crystal  space group  system  method  result  experiment
AuNi₂In  I-4m2  -  PET-OMat-S (machine-learned potential)  lowest optical phonon at the zone centre (negative if imaginary) 108.2 cm⁻¹  -
Ba₂SrLa₃N₃O₃  Cm  -  r²SCAN  static dielectric constant 49  -
MoW₂N₆  C222  at 1 GPa  LDA  theoretical smallest direct gap 0.901 eV  -
TaPdIn  Cmcm  -  r²SCAN  formation energy -0.2 eV/atom  -
Hf₃Si₂  P4/mbm  -  PBEsol  density of states within about 0.2 eV of the Fermi level 0.708 states/eV per atom  -
rhombohedral LaFeO₃  R-3c  +2.4% biaxial strain in the (0001) plane  sX-LDA  largest spin moment on one atom 4.517 μB  unstrained LaFeO3 (orthorhombic perovskite, Pnma): ordered moment 3.9 μB (for Fe)
beta-cristobalite SiO₂  I-42d  -2% uniaxial strain along [110]  r²SCAN+rVV10  energy relative to the unstrained cell 1.418 meV/atom; uniaxial stress, positive in tension -0.970 GPa  -
γ-PbGe₄O₉  -  -  r²SCAN+rVV10  theoretical smallest direct gap 4.410 eV  -
3R-MoSe₂  R3m  +1.5% uniaxial strain along [1-100]  GFN1-xTB (tight binding)  energy relative to the unstrained cell 1.609 meV/atom; uniaxial stress, positive in tension 1.679 GPa  -
KMgSb  P4/nmm  -  RS-DDH  theoretical band gap 2.0 eV  -
Co₇Ag  Fm-3m  on the lattice of Co7Cu  HSE06  density of states within about 0.2 eV of the Fermi level 0.306 states/eV per atom; spin polarisation near the Fermi level -27.88 %; largest spin moment on one atom 2.124 μB  -
Cd₄S₂SeTe  R3m  +1.5% uniaxial strain along [1-100], other dimensions held  r²SCAN  energy relative to the unstrained cell 1.554 meV/atom; uniaxial stress, positive in tension 1.147 GPa  -